DFT results

| Crystal | Symmetry | measured | Theory | Remark | Result |
|---|---|---|---|---|---|
| Na3ScIr2O9 | C2/c | - | r²SCAN | - | calculated smallest direct gap 0.51 eV |
| Th2Se3S | P21/m | - | HSE06 | - | calculated smallest direct gap 1.16 eV |
| Si3N4 | Pbam | Si3N4 (γ, spinel, Fd-3m): band gap 5.05 eV (direct) | HSE06 | - | calculated smallest direct gap 4.71 eV |
| CsCaLuF6 | F-43m | - | HSE06 | - | calculated smallest direct gap 9.15 eV |
| CoTiO2(OH)3 | P1 | - | r²SCAN+rVV10 | - | calculated smallest direct gap 1.99 eV |
| Bi2ZnTiO6 | I4mm | - | HSE06 | - | calculated smallest direct gap 3.78 eV |
| Rb2MnCl5 | Cmcm | - | r²SCAN+U+rVV10 | - | calculated smallest direct gap 1.20 eV |
| AgBiO2 | C2/m | - | HSE06 | - | calculated smallest direct gap 3.25 eV |
| NaFe4S4 | P2/m | - | HSE06 | - | calculated smallest direct gap 0.81 eV |
| (NH4)2NaAlF6 | Fm-3m | - | r²SCAN | - | calculated smallest direct gap 7.63 eV |
| NdBiO2Br2 | P4mm | - | HSE06 | 4f levels left out | calculated smallest direct gap 3.41 eV |
| AgFeCl6 | P-1 | - | r²SCAN+rVV10 | - | calculated smallest direct gap 0.63 eV |
| Ca3AgRuO6 | C2 | - | r²SCAN | - | calculated smallest direct gap 1.33 eV |
| RbInTe2 | I-4m2 | - | HSE06 | - | calculated smallest direct gap 1.59 eV |
| BaSrTe4 | I422 | - | HSE06 | - | calculated smallest direct gap 1.97 eV |
| RbPt2Te3 | R-3m | - | GGA-PBE | - | calculated smallest direct gap 0.61 eV |
| AgIO3 | R3c | AgIO3 (Pca21): band gap 3.4 eV (approximate value) | HSE06 | - | calculated smallest direct gap 3.89 eV |
| Cu3TaSeS3 | R3m | - | HSE06 | - | calculated smallest direct gap 2.34 eV; calculated density 5.46 g/cm3; decomposition energy (negative if stable) 411 meV atom⁻¹ |
| KSH | P21/m | KSH (hexagonal, R-3m): density 1.69 g/cm³ (298 K) | r²SCANh | - | calculated smallest direct gap 4.51 eV; calculated density 1.73 g/cm3 |
| ZnBe4S5 | I-4m2 | - | HSE06 | - | calculated smallest direct gap 4.02 eV; calculated density 2.83 g/cm3; decomposition energy (negative if stable) 25 meV atom⁻¹ |
| Li2BeH(NH2)3 | P1 | - | HSE06 | - | calculated smallest direct gap 5.69 eV; calculated density 1.13 g/cm3 |
| Ag3VSe4 | P-43m | - | HSE06 | - | calculated smallest direct gap 1.81 eV |
| TlFeO2 | R32 | - | HSE06 | - | calculated smallest direct gap 3.68 eV; calculated density 7.44 g/cm3 |
| cotunnite HfO2 | Pnma | HfO2 (monoclinic, P21/c): smallest direct gap 5.61 eV (powder, 300 K, diffuse reflectance); HfO2 (phase not stated): density 10.1 g/cm³ | HSE06 | - | calculated smallest direct gap 5.01 eV; calculated density 11.78 g/cm3; decomposition energy (negative if stable) 132 meV atom⁻¹ |
| WBrCl2 | C2/m | - | r²SCAN+U+rVV10 | - | calculated smallest direct gap 3.93 eV |
| HfNF | R-3m | - | HSE06 | - | calculated smallest direct gap 3.64 eV |
| BaSn2IF5 | Pmma | - | HSE06 | - | calculated smallest direct gap 3.32 eV |
| NiCo2Cl6 | P-3m1 | - | r²SCAN+U | - | calculated smallest direct gap 3.16 eV |
| TlPuO3 | P4/mbm | - | r²SCAN | - | calculated smallest direct gap 0.63 eV |
| LiCuBeS2 | C2/m | - | r²SCANh | - | calculated smallest direct gap 2.66 eV; calculated density 3.22 g/cm3; decomposition energy (negative if stable) 138 meV atom⁻¹ |
| Bi2HgSe4 | Cmc21 | - | HSE06 | - | calculated smallest direct gap 1.43 eV |
| YZrO2N | Pnma | - | HSE06 | - | calculated smallest direct gap 3.26 eV |